Formula & Space group & Theory & Slope of ω(P) for the highest-energy phonon [cm-1/GPa] & Grüneisen parameter of the highest-frequency mode & Minimum phonon Gruneisen parameter with a low-frequency cutoff of 50 cm-1 & Bulk modulus [GPa] & experiment \\
\hline
HfPdGa & #190 & r²SCAN & 2.9 & 1.96 & 1.3 & 157 & - \\
BaHf(BO3)2 & #167 & r²SCAN & 7.2 & 0.50 & -3.3 & 88 & - \\
LuCu2Si2 & I4/mmm & r²SCAN & 5.9 & 1.56 & 1.54 & 128 & - \\
In3GaSb4 & I-42m & r²SCAN+rVV10 & 6.7 & 1.55 & -0.5 & 48 & - \\
Sc5As4Te & Immm & r²SCAN & 6.5 & 1.97 & 0.0 & 86 & - \\
B1 silver monochloride & - & r²SCAN & 8.5 & 3.70 & 3.7 & 50 & bulk modulus 44.04 GPa (face centered cubic) \\
Ti3AlC & Pm-3m & r²SCAN & 6.6 & 1.55 & 1.12 & 162 & bulk modulus 140.4 GPa (powder) \\
Ga4Sb3As & I-42m & r²SCAN+rVV10 & 6.0 & 1.46 & -1.6 & 60 & - \\